Within r2SCAN+D4, As1 I1 Ir1 in P-3m1, trigonal is found to have a V/N of 24.1 Å3/atom. Within r2SCAN+rVV10, Fe1 Mg1 O8 Sn6 in C2/m, monoclinic (nonmagnetic calculation) is found to have a V/N of 14.9 Å3/atom. Na2 O6 Te1 Th1 in P4<sub>2</sub>, tetragonal was studied in DFT (r2SCAN), where its V/N equals 13.8 Å3/atom. B2 Ir8 Lu5 Os3 in C2/m, monoclinic (nonmagnetic calculation) was studied in DFT (r2SCAN), where its V/N equals 16.0 Å3/atom. In the lab, Ba3 P4 (Fdd2) shows a volume of 29.74 Å³/atom (diffraction). Within r2SCAN+rVV10, Ba3 P4 in Fdd2, orthorhombic is found to have a V/N of 29.8 Å3/atom. Within DFT (PBE), PrSbTe in Pnma is found to have a V/N of 31.0 Å3/atom. Within DFT (r2SCAN), Br1 I1 N2 Ti2 in Pmmn, orthorhombic is found to have a V/N of 20.4 Å3/atom. SrBeSi in P63/mmc was studied in DFT (r2SCAN), where its V/N equals 21.6 Å3/atom. Experimentally, Ba3 S5 Ti1 (I4/mcm) has a volume of 27.40 Å³/atom (diffraction). Within r2SCAN+rVV10, Ba3 S5 Ti1 in P6<sub>3</sub>/mcm, hexagonal is found to have a V/N of 24.5 Å3/atom. Ba1 I2 O6 in C2/c, monoclinic was studied in DFT (PBE), where its V/N equals 19.8 Å3/atom. Experiment gives Cs2 O1 (R-3m) a volume of 33.10 Å³/atom (diffraction). Cs2 O1 in I4<sub>1</sub>/amd, tetragonal was studied in DFT (PBEsol), where its V/N equals 36.4 Å3/atom. Al3 B1 Hf5 in P6<sub>3</sub>/mcm, hexagonal was studied in DFT (r2SCAN), where its V/N equals 18.2 Å3/atom.